DFT results

crystal, symmetry, case, functional, result, expt.
cubic Mn3S4, "Fd-3m, cubic", +3.6% biaxial strain in the (111) plane, PBE, mean atomic volume 18.6 Å3/atom, -
orthorhombic PdAu7, "Cmmm, orthorhombic", -2% uniaxial strain along [100], WC, mean atomic volume 17.0 Å3/atom, -
wurtzite CdTe, -, -, HSE06, calculated direct band gap 1.636 eV, "CdTe (P63mc): band gap = 1.47 eV (film, UV-Vis absorption)"
tetragonal LaNbO4, "I41/a, tetragonal", +0.5% biaxial strain in the (001) plane, PBE, mean atomic volume 14.5 Å3/atom, unstrained LaNbO4 (C2/c): volume = 13.85 Å³/atom (diffraction)